## Sn (space group Cmcm)
HSE06 hybrid DFT results
theoretical electronic band gap: 0.37 eV
measured: Sn (Fd-3m): band gap = 0 eV (at an unstated temperature)

## Re₂S₂TeSe (space group Imm2)
LAK results
remark: doubtful: so small a gap may close between the k-points
theoretical electronic band gap: 0.04 eV

## HfMn₄Zn (space group F4̄3m)
LAK results
theoretical electronic band gap: 0.00 eV

## Cr₂Ni (space group Fd3̄m)
HSE06 hybrid DFT results
theoretical electronic band gap: 0.00 eV

## BaV₂PdO₈ (space group P3̄)
DD-RSH-CAM results
theoretical electronic band gap: 4.47 eV

## RbNaSe (space group P4/nmm)
B1WC results
theoretical electronic band gap: 2.93 eV

## WMoPt4 (space group P4/mmm), +0.8% uniaxial strain along [001]
HSE06 hybrid DFT results
theoretical electronic band gap: 0.00 eV

## AlB₅P₅As (space group Pm)
HSE06 hybrid DFT results
theoretical electronic band gap: 0.57 eV

## TiNb₂AlC₂ (space group P6₃/mmc)
HISS results
theoretical electronic band gap: 0.00 eV

## Cs₂TlInF₆ (space group Fm3̄m)
HSE06 hybrid DFT results
theoretical electronic band gap: 5.44 eV

## La₂Rh₄NiPdB₂ (space group I4/mmm), uniaxial [001] strain of +3%
rev-vdW-DF2 results
theoretical electronic band gap: 0.00 eV

## rhombohedral perovskite KNbO₃, +1% biaxial strain parallel to (101̄0)
GLLB-SC results
theoretical electronic band gap: 4.37 eV